{"compound": "Cu2GaAlS2Se2", "space_group": "C2, #5", "method": "DD-RSH-CAM", "calculated largest energy gap near the Fermi level [eV]": 2.739, "calculated HOMO-LUMO gap [eV]": 2.739}
{"compound": "HSbS2", "space_group": "P-1, #2", "system": "neutral hydrogen vacancy (V_H), 32-atom cell", "method": "DD-r2SCANH", "remark": "doubtful", "calculated largest energy gap near the Fermi level [eV]": 0.974}
{"compound": "Cd3Se2Te", "space_group": "P31m", "system": "Sb substituting for Cd (next to 4 Se), 1 in 18", "method": "DFT-LDA", "remark": "doubtful: the moment doesn't fit the electron count, so bands are partly filled on this k-mesh", "calculated largest energy gap near the Fermi level [eV]": 0.628, "calculated HOMO-LUMO gap [eV]": 0.000}
{"compound": "Pb3CdSSe3", "system": "sheet", "method": "HLE17", "calculated largest energy gap near the Fermi level [eV]": 1.809, "calculated HOMO-LUMO gap [eV]": 1.809}
{"compound": "magnesium nickel oxide (Mg3NiO4)", "space_group": "Cmmm, #65", "system": "neutral magnesium vacancy (V_Mg) (site 1 of 2), 32-atom cell", "method": "r2SCAN50", "calculated largest energy gap near the Fermi level [eV]": 4.692, "calculated HOMO-LUMO gap [eV]": 2.614, "total spin moment per cell [μB]": 6, "maximum spin magnetic moment on a single atom [μB]": 1.811}
{"compound": "α-cristobalite SiO2", "space_group": "P41212, #92", "system": "zinc at the silicon position (Zn_Si), 1 in 8", "method": "SCAN0", "calculated largest energy gap near the Fermi level [eV]": 3.863, "calculated HOMO-LUMO gap [eV]": 1.468, "total spin moment per cell [μB]": 2, "maximum spin magnetic moment on a single atom [μB]": 0.466, "observed": "undoped SiO2 (quartz, P3121): band gap = 9.0 eV (approximate)"}
{"compound": "CaAsSe3", "space_group": "P1", "system": "C substituting for As (site 1 of 2), 1 in 6", "method": "HSE06 hybrid DFT", "remark": "doubtful", "calculated largest energy gap near the Fermi level [eV]": 0.783}
{"compound": "Bi2SO6", "space_group": "C2/c", "system": "H substituting for O (site 1 of 3), 4.17% H", "method": "ωB97X", "remark": "doubtful", "calculated largest energy gap near the Fermi level [eV]": 6.005}
{"compound": "2H-LiTaS2", "space_group": "P63/mmc, #194", "system": "sodium at the lithium position (Na_Li), 1 in 8", "method": "DFT (PBEsol)", "calculated largest energy gap near the Fermi level [eV]": 0.667, "calculated HOMO-LUMO gap [eV]": 0.667}
{"compound": "Al7P4As2Sb", "space_group": "R3m, #160", "method": "EV93", "calculated largest energy gap near the Fermi level [eV]": 0.546, "calculated HOMO-LUMO gap [eV]": 0.546}
{"compound": "KBaSb", "space_group": "P31m", "system": "neutral K vacancy, 27-atom cell", "method": "HSE06 hybrid DFT", "remark": "doubtful: the moment doesn't fit the electron count, so bands are partly filled on this k-mesh", "calculated largest energy gap near the Fermi level [eV]": 1.055, "calculated HOMO-LUMO gap [eV]": 0.000, "total spin moment per cell [μB]": 0.752, "maximum spin magnetic moment on a single atom [μB]": 0.308}
{"compound": "Cs4Ti3S14", "space_group": "C2/c", "system": "Hf substituting for Ti (8-fold site), 1 in 6", "method": "r2SCAN meta-GGA", "calculated largest energy gap near the Fermi level [eV]": 1.563, "calculated HOMO-LUMO gap [eV]": 1.563}
{"compound": "Ge8S3Se4Te", "space_group": "Pm, #6", "system": "tin at the germanium position (Sn_Ge) (site 5 of 8), 1 in 16", "method": "r2SCANh", "calculated largest energy gap near the Fermi level [eV]": 1.486, "calculated HOMO-LUMO gap [eV]": 1.486}
{"compound": "Sc2Se3", "space_group": "Fddd", "system": "Te substituting for Se (site 1 of 2), 1 in 24", "method": "HSEsol", "calculated largest energy gap near the Fermi level [eV]": 1.284, "calculated HOMO-LUMO gap [eV]": 1.284, "observed": "undoped Sc2Se3 (Fddd): band gap = 2.13 eV"}
{"compound": "ordered Cd0.2Zn0.8S", "space_group": "Cm, #8", "system": "neutral hydrogen interstitial (H_i), 30-atom cell", "method": "DD-RSH-CAM", "calculated largest energy gap near the Fermi level [eV]": 2.549, "calculated HOMO-LUMO gap [eV]": 0.635, "total spin moment per cell [μB]": 1, "maximum spin magnetic moment on a single atom [μB]": 0.177, "observed": "Cd0.2Zn0.8S (alloy, F-43m): band gap = 3.25 eV (film, 190 nm, optical absorption)"}
{"compound": "4H-ZnS", "system": "zirconium at the zinc position (Zr_Zn) (site 2 of 2), 1 in 16", "method": "HSE06 hybrid DFT", "calculated largest energy gap near the Fermi level [eV]": 2.558, "calculated HOMO-LUMO gap [eV]": 0.240, "total spin moment per cell [μB]": 2, "maximum spin magnetic moment on a single atom [μB]": 1.178, "observed": "undoped ZnS (4H, P63mc): band gap = 3.85 eV"}